First-principles data

crystal  space group  system  experiment  functional  volume [Å³/atom]
RbNbSe3  Cmc2_1  -  -  hybrid DFT (HSE06)  30
Sr2IrPtGe6  Amm2  -  -  optB88-vdW  22
KPbIrH6  F-43m  -  -  DFT (PBEsol)  12
tetragonal scheelite BiVO4  I4_1/a  biaxial ε_∥ = -1.5%, (110) plane  unstrained BiVO4 (Pbcn): volume = 13.51 Å³/atom (diffraction)  PET-OMAD-S+D3(BJ) (machine-learned potential)  12